Calculated properties

orthorhombic Zn2Cl3Br (space group Pmm2) by HSE06+D3(BJ) → atomic volume 24.8 Å³ per atom
Y2Si (space group Cmcm) by OFR2 → atomic volume 25.5 Å³ per atom
Mg5Y (space group Cmmm) by PET-OMAD-S (machine-learned potential) → atomic volume 23.9 Å³ per atom
rhombohedral GaIn3Se2S2 (space group R3m), +3% [11-20] uniaxial strain by r2SCAN+D3(BJ) → atomic volume 27.0 Å³ per atom
scheelite-type VScO4 (space group I41/a) by SevenNet-0 (machine-learned potential) → atomic volume 10.8 Å³ per atom; vs experiment: VScO4 (I41/amd): volume 11.72 Å³/atom (diffraction)
α-MoB, (100) plane strained biaxially by -0.8% by OFR2 → atomic volume 10.1 Å³ per atom; vs experiment: unstrained MoB (I41/amd): volume 10.23 Å³/atom (diffraction)
MgCu2SiS4 (space group I-42m), +1.5% biaxial strain in the (001) plane by LDA → atomic volume 18.0 Å³ per atom; vs experiment: unstrained MgCu2SiS4 (Pmn21): volume 18.83 Å³/atom (293 K, diffraction)
Au2Ni3AgIn2 (space group C222) by vdW-DF2 → atomic volume 17.8 Å³ per atom